Calculated properties

Compound  Space group  System  Method  Volume [Å³ per atom]  expt.
CdAlGaTe4  I-4, no. 82  -  DFT (PBEsol)  32  -
CsCl-type RbI  Pm-3m  -  DFT (PBE)  45  RbI (Fm-3m): volume = 49.21 Å³/atom (diffraction)
B2 lithium auride  -  -  PET-MAD-S 1.6 (machine-learned potential)  15  -
Co2OS  R-3m, no. 166  spins alternating (0001) planes  DFT (PBEsol)  10  -
hcp Co  P63/mmc  -  PET-OMat-S (machine-learned potential)  11  volume = 11.07 Å³/atom (diffraction)
manganese diselenide  Pa-3, no. 205  -  DFT (LDA)  16  -
K2AgGaCl6  Fm-3m, no. 225  -1% biaxial strain in the (111) plane  DFT (PBEsol)  25  -
PbSiGe2  R3m, no. 160  -3% biaxial strain in the (11-20) plane  DFT (PBE)  26  -
Pb2HfTiO6  R3m, no. 160  +0.5% biaxial strain in the (11-20) plane  PET-OMat-S (machine-learned potential)  14  -
CoNiF4  Cmmm, no. 65  -  LDA+U  11  -
ReO3-type aluminium fluoride  -  -  DFT (r2SCAN)  12  AlF3 (R-3c): volume = 10.90 Å³/atom (diffraction)
D022 vanadium trialuminide  I4/mmm, no. 139  -  LAK  15  -
TaNbO4  P-3m1, no. 164  -  PBE+D3(BJ)  13  -
Eu4PtGa12  Im-3m, no. 229  -  PBE+U  21  -
CdIn  P-6m2, no. 187  -  PET-OMAD-S (machine-learned potential)  24  -
Ba3Zr2HfO9  P4/mmm  -  SevenNet-0 (machine-learned potential)  15  -
MgPb  Pmma, no. 51  -  DFT (r2SCAN)  26  -
KLaSn2O6  P4/mmm, no. 123  -  DFT (PBEsol)  13  -
HfNbN2  P4/mmm, no. 123  -  PET-OMAD-S (machine-learned potential)  11  -
Cs2InBiF6  Fm-3m, no. 225  -  DFT (LDA)  21  -
CrWFe2Ga4Ge4  I-42m  -  DFT (LDA)  15  -
PbSnO2Se  I4mm, no. 107  at 6 GPa  DFT (PBEsol)  16  -
rubidium pertechnetate  I41/a, no. 88  at 3 GPa  DFT (PBE)  18  RbTcO4 (I41/a) at ambient pressure: volume = 18.70 Å³/atom (diffraction)
monoclinic tungsten diphosphide  -  +1% uniaxial strain along [001]  DFT (PBE)  15  unstrained WP2 (C2/m): volume = 14.60 Å³/atom (diffraction)